Calculated properties

[r2SCAN] PbAcBi11Sc10TiO36 in P1: V/N = 14 Å3/atom
[r2SCAN] Ni3ZnGaAl in No. 99: V/N = 12 Å3/atom
[r2SCAN] LaFeOsSi2 in No. 119, without spin polarization: V/N = 17 Å3/atom
[HSEsol] TlAg4Zn8Al3Te16 in P-4m2: V/N = 29 Å3/atom
[r2SCAN] LiInSe2 in No. 227: V/N = 22 Å3/atom
[r2SCAN] CaRhO3 in No. 55: V/N = 11 Å3/atom
[r2SCAN] Ta3Ni4Pt2 in No. 139: V/N = 14 Å3/atom
[r2SCAN] V3(PO4)2 in No. 212: V/N = 10 Å3/atom
[r2SCAN] CdSi20As2 in No. 164: V/N = 21 Å3/atom
[r2SCAN+rVV10] ordered YTe0.5Se0.5 in No. 194: V/N = 26 Å3/atom
[r2SCAN+rVV10] Li3Al2SbTe2Br2 in No. 119: V/N = 28 Å3/atom
[r2SCAN] LuIr3Sn2 in No. 183: V/N = 20 Å3/atom
[r2SCAN+rVV10] K7Sc15S18 in P-3: V/N = 25 Å3/atom
[r2SCANh] Li12Zr4Nb4Te7SeO48 in No. 1: V/N = 11 Å3/atom
[r2SCAN+rVV10] AlTa2CS2 in No. 194: V/N = 14 Å3/atom
[r2SCAN] Ba26YO26N in No. 164: V/N = 21 Å3/atom
[r2SCAN] Zr4Zn5Al9 in No. 65: V/N = 17 Å3/atom
[r2SCAN] WOs2Ir in No. 63: V/N = 14 Å3/atom
[r2SCAN] Ni3Ga2Ge in No. 19: V/N = 12 Å3/atom
[r2SCAN+rVV10] Cs2Au2SnS4 in No. 70: V/N = 30 Å3/atom [measured: volume = 29.98 Å³/atom (diffraction)]
[r2SCAN] TaNbSn in No. 129: V/N = 19 Å3/atom
[HSEsol] Lu2Mg2Ga2HfGeO12 in Ibca: V/N = 11 Å3/atom
[r2SCAN] RbY20Ge18Te2 in No. 65: V/N = 24 Å3/atom
[optB86b-vdW] Bi5HgO5(NO3)4F3 in No. 1: V/N = 13 Å3/atom